DFT results

We ran rVV10 on a nanosheet of W2MoS6 and found that its calculated min. direct gap is 1.866 eV.
When calcium tungsten oxide [#88] is calculated with PET-OMAD-S+D3(BJ) (machine-learned potential), the wavenumber of the lowest-lying optical phonon at the Brillouin zone centre (negative if imaginary) is 70.27 cm-1.
When WMoSe4 [#164] (at 1.5 GPa) is calculated with GFN1-xTB (tight binding), the CBM effective mass is 0.94 m_0.
When rhombohedral perovskite BiAlO3 (-3% biaxial strain in the (0001) plane) is calculated with RPBE, the harmonic mean of the directional hole effective masses is 1.786 m_0.
As measured, LaSb (Fm-3m) has a = 6.488 Å (NaCl type). When rocksalt lanthanum monoantimonide [#225] is calculated with PBEsol, the D_calc is 6.447 g/cm^3, the mean nearest-neighbour distance is 3.226 Å, the a-axis lattice constant is 6.452 Å and the average La-site bond length (6 nearest neighbors) is 3.226 Å.
We ran HSE06 on Ge2As2STe4 [R3m] and found that its calculated band gap Eg is 0.56 eV.
We ran HSE06 on OsNBr [#187] and found that its calculated band gap Eg is 0.00 eV.
When Ni5Au7AgIn3 [#38] is calculated with MACE-MPA-0 (machine-learned potential), the mean atomic volume is 16.5 Å³/atom.
When B4N3As [#25] (+1% biaxial strain in the (100) plane) is calculated with GFN1-xTB (tight binding), the mean atomic volume is 7.8 Å³/atom.
We ran PBE on MgZnSe2 [P63mc] (+1.2% biaxial strain in the (0001) plane) and found that its mean atomic volume is 25.6 Å³/atom.
We ran PET-OMat-S (machine-learned potential) on CaF2-type cobalt disilicide (at 3 GPa) and found that its wavenumber of the lowest-lying optical phonon at the Brillouin zone centre (negative if imaginary) is 327.0 cm-1.
When SnSeTe [#156] is calculated with SCAN, the D(E) averaged from about 0.2 eV below to about 0.2 eV above EF is 0.504 states/eV per atom and the average vF is 7.332 10⁵ m/s.
We ran PBEsol on Ga2Al2SbAs3 [#42] (+3.6% shear strain between [001] and [010]) and found that its CBM effective mass is 0.13 m_0.
When GdLaPd4 [#216] is calculated with r²SCAN, the maximum site-projected spin moment is 6.837 μB.
Experiment gives SrMnO3 (4H hexagonal perovskite, P63/mmc) a band gap of 2.5 eV (film, UV-Vis transmission). When alpha-strontium manganese trioxide [#194] (+0.8% uniaxial strain along [1-100]) is calculated with PBEsol (remark: not the ground state), the calculated band gap Eg is 0.25 eV.
When Cd4S3Te [#166] is calculated with r2SCAN+rVV10, the D(E) averaged from about 0.2 eV below to about 0.2 eV above EF is 0.131 states/eV per atom.
We ran GFN1-xTB (tight binding) on GaAl3As4 [#10] (-1% biaxial strain in the (100) plane) (remark: doubtful: it relaxed to a cell whose proportions differ from the given one's by over 8%) and found that its strain energy per atom is 1.755 meV/atom and its mean in-plane stress (negative in compression) is -1.518 GPa.
When a nanosheet of nickel(II) selenide is calculated with SevenNet-l3i5 (machine-learned potential), the formation energy per atom is -0.20 eV atom⁻¹.
When AgF (Fm-3m) is measured, the volume is 14.89 Å³/atom (diffraction). We ran PBE+D3 on rock-salt AgF [Fm-3m] and found that its mean atomic volume is 15.8 Å³/atom.
When SnSi3 [#156] is calculated with PET-OMAD-S (machine-learned potential) (remark: without LO-TO splitting), the highest Γ-point phonon frequency is 443 cm-1.
We ran r2SCAN+rVV10 on Sn2GeSi [#115] (+1% biaxial strain in the (001) plane) and found that its mean atomic volume is 28.1 Å³/atom.
When PbNbO3 [Pm-3m] is calculated with LDA, the D(E) averaged from about 0.2 eV below to about 0.2 eV above EF is 0.386 states/eV per atom.
We ran MACE-MPA-0+D3(BJ) (machine-learned potential) on Ge5SiN8 [#166] and found that its elastic stiffness coefficient c44 is 155.0 GPa, its νH is 0.189, its Vickers hardness (empirical model) is 25.89 GPa, its longitudinal wave velocity of the polycrystalline aggregate is 8.512 km/s, its transverse elastic wave velocity in the polycrystal is 5.272 km/s and its Debye temperature from elastic constants is 812.2 K.
When SbB5N6 [#155] is calculated with PBE+D3 (remark: doubtful: it includes the strain energy of another functional's geometry), the formation energy per atom is -0.46 eV atom⁻¹.